Computed values

With MACE-MPA-0 (machine-learned potential), we obtain for Pt2CuAl6 intermetallic (I4/mmm, No. 139) (+1.5% equibiaxial strain in (001)) a V/N of 17 Å³ per atom. With PBE+D3, we obtain for SnCdCs2Br5Cl (Amm2, No. 38) a conduction-band effective mass of 0.28 m_e. Calculations on CuAl5 intermetallic (Pmmn, No. 59) with PET-OMat-S (machine-learned potential) yield a formation energy from the elements of 0.0 eV per atom. Calculations on magnesium titanium oxide (MgTi2O4) (Fd-3m, No. 227) (-2.4% equibiaxial strain in (001)) with DFT (PBE) yield a density of states within about 0.4 eV of the Fermi energy of 0.566 states/eV per atom, an elastic strain energy of 7.749 meV per atom and an avg. in-plane stress (+ = tension) of -4.894 GPa. When KSbO3 (R-3) is measured, the volume is 15.11 Å³/atom (diffraction). Calculations on KSbO3 (Pnma) with PET-OMAD-S (machine-learned potential) (remark: doubtful) yield a V/N of 13 Å³ per atom. As measured, Sn (I41/amd) has a longitudinal speed of sound of 3320 m/s (298 K, rolled) and a transverse speed of sound of 1670 m/s (298 K, rolled). As measured, Sn (bct, I41/amd) has a Vickers hardness of 5 kgf/mm² (annealed). As measured, Sn (tetragonal, I41/amd) has a Poisson's ratio of 0.33 (298 K). Calculations on Sn (P6_3/mmc, No. 194) with DFT (LDA) yield a single-crystal elastic constant C33 of 96.12 GPa, a single-crystal elastic constant C44 of 23.57 GPa, a ν (Hill average) of 0.249, an empirical-model Hv of 4.191 GPa, a polycrystalline longitudinal sound velocity of 3.723 km/s and a v_t (polycrystal) of 2.153 km/s. Calculations on mercury manganese nitride (Hg2Mn2N) (Cmmm, No. 65) with DFT (PBE) yield a calculated density of 9.680 g/cm^3, a mean distance to the closest neighbouring atom of 2.339 Å, an a of 5.771 Å, a b-axis length of 8.790 Å, a length of lattice vector c of 3.552 Å and an average nearest-neighbor distance at the 2-coordinate Hg site of 2.629 Å. With DFT (PBEsol), we obtain for Ge2ZrTiO6 (P4mm, No. 99) a calculated VBM–CBM gap of 1.5 eV. Calculations on copper chromium niobium oxide (Cu2CrNb2O8) (C2/c, No. 15) with DFT (r2SCAN) yield a magnetic moment of 0.3 μ_B/atom. Calculations on MgZn3S4 (P3m1) with r²SCAN+D3(BJ) yield a min. optical phonon freq. at Γ (imag. as negative) of 52.82 cm-1. With SevenNet-l3i5 (machine-learned potential), we obtain for Ni6Ge2P (P-62m, No. 189) (-1% equibiaxial strain in (0001)) a V/N of 12 Å³ per atom. With PET-OMat-S (machine-learned potential), we obtain for SrLi4Se2I2 (P4/mmm, No. 123) a V/N of 29 Å³ per atom. With DFT (r2SCAN), we obtain for Mo2AsP (P-6m2, No. 187) (lattice fixed to that of Ta2AsP) a density of states within about 0.2 eV of the Fermi energy of 0.465 states/eV per atom and an average Fermi velocity of 5.351 10⁵ m/s. With PBEsol+D3(BJ), we obtain for AuCs2PI6 (P4/mmm, No. 123) (remark: doubtful: the k-mesh, or the interpolation on it, may be too coarse) a density of states within about 0.2 eV of the Fermi energy of 0.165 states/eV per atom. With DFT (LDA), we obtain for AlGa2NAs2 (I-4m2, No. 119) a formation energy from the elements of -0.3 eV per atom. Calculations on La4InSnGe4 (P4/m) with DFT (PBE) yield a V/N of 27 Å³ per atom. With DFT (PBEsol), we obtain for CdSnO3 (R32) (+1.5% biaxial strain in the (0001) plane) a conduction-band effective mass of 0.14 m_e. With GLLB-SC, we obtain for tetragonal TiPbO3 a directionally averaged hole effective mass (harmonic mean) of 0.606 m_e. With DFT (PBEsol), we obtain for In3PAs2 (P3m1) a V/N of 27 Å³ per atom. In experiments on Mo2Se3Te (alloy, P63/mmc), the optical gap is 1.42 eV (1 layer, photoluminescence peak). Calculations on Mo2Se3Te (P3m1, No. 156) (under uniaxial strain of +1% in the [11-20] direction) with GW (G₀W₀@PBE) (remark: doubtful) yield a calculated smallest valence-to-conduction band gap at the same k-point of 1.494 eV. With PET-MAD-S 1.6 (machine-learned potential), we obtain for scandium tantalum nitride (ScTaN2) (P6_3/mmc, No. 194) a formation energy from the elements of -1.9 eV per atom. With DFT (PBE), we obtain for lead titanium hafnium sulfide (PbTi2HfS6) (P4/mmm, No. 123) a calculated density of 5.542 g/cm^3, a mean distance to the closest neighbouring atom of 2.541 Å, an a of 4.487 Å, a length of lattice vector c of 10.03 Å and an average nearest-neighbor distance at the 12-coordinate Hf site of 2.964 Å. With MACE-MPA-0 (machine-learned potential), we obtain for Fe3CoPd4Ni4 intermetallic (Pmm2, No. 25) (-1.6% equibiaxial strain in (001)) an elastic strain energy of 5.520 meV per atom and an avg. in-plane stress (+ = tension) of -4.454 GPa. Experiment gives WSSe (alloy, P63/mmc) an optical gap of 1.77 eV (1 layer, micro-photoluminescence peak). Calculations on WSSe (P-3m1, No. 164) with DFT (LDA) yield a calculated smallest valence-to-conduction band gap at the same k-point of 1.766 eV.